Sr(C3HO4N4)2·4H2O (C2/c): theory against experiment

Volume
- calculated, r2SCAN+rVV10: 9.7 Å³/atom
- expt.: 10.32 Å³/atom (296 K, diffraction)